{"formula": "MnFe4Pt2Ni", "sg": "#10", "case": "P2/m atomic arrangement", "xc": "DFT (r2SCAN)", "density ρ [g cm⁻³]": 11.47, "mean nearest-neighbour distance [Å]": 2.582, "lattice constant a [Å]": 5.330, "unit-cell parameter b [Å]": 7.442, "c lattice constant [Å]": 8.305, "angle between the a and c axes of the conventional cell [°]": 106.5}
{"formula": "RbMnTe2", "sg": "#119", "xc": "DFT (PBEsol)", "density ρ [g cm⁻³]": 4.970, "mean nearest-neighbour distance [Å]": 2.873, "lattice constant a [Å]": 4.330, "⟨d⟩ from the Te site to its 2 NNs [Å]": 2.593, "lab value": "a = 4.539, c = 15.055 Å (single crystal, single-crystal X-ray diffraction)"}
{"formula": "Ru3NiGa4", "sg": "#166", "xc": "DFT (r2SCAN)", "density ρ [g cm⁻³]": 10.11, "mean nearest-neighbour distance [Å]": 2.540, "lattice constant a [Å]": 4.204, "c lattice constant [Å]": 20.64, "⟨d⟩ from the Ni site to its 14 NNs [Å]": 2.728}
{"formula": "Ag5In2", "sg": "P-1", "xc": "DFT (PBEsol)", "density ρ [g cm⁻³]": 10.11, "mean nearest-neighbour distance [Å]": 2.870, "lattice constant a [Å]": 5.038, "unit-cell parameter b [Å]": 5.086, "c lattice constant [Å]": 5.168, "⟨d⟩ from the In site to its 12 NNs [Å]": 2.958}
{"formula": "MoW2Se3Te3", "sg": "#156", "xc": "r²SCAN+rVV10", "density ρ [g cm⁻³]": 8.558, "mean nearest-neighbour distance [Å]": 2.631, "lattice constant a [Å]": 3.421, "c lattice constant [Å]": 20.73, "⟨d⟩ from the W site to its 6 NNs [Å]": 2.602}
{"formula": "AlMoCo10", "sg": "#148", "xc": "DFT (PBEsol)", "density ρ [g cm⁻³]": 9.120, "mean nearest-neighbour distance [Å]": 2.455, "lattice constant a [Å]": 4.309, "c lattice constant [Å]": 24.20, "⟨d⟩ from the Al site to its 12 NNs [Å]": 2.482}
{"formula": "ZrMnCoSn", "sg": "F-43m", "xc": "DFT (r2SCAN)", "density ρ [g cm⁻³]": 8.884, "mean nearest-neighbour distance [Å]": 2.699, "lattice constant a [Å]": 6.232, "⟨d⟩ from the Zr site to its 8 NNs [Å]": 2.699}
{"formula": "Nb5CrN6", "sg": "#12", "xc": "DFT (PBEsol)", "remark": "not the ground state", "density ρ [g cm⁻³]": 8.146, "mean nearest-neighbour distance [Å]": 2.107, "lattice constant a [Å]": 5.301, "unit-cell parameter b [Å]": 9.148, "c lattice constant [Å]": 5.335, "angle between the a and c axes of the conventional cell [°]": 108.8}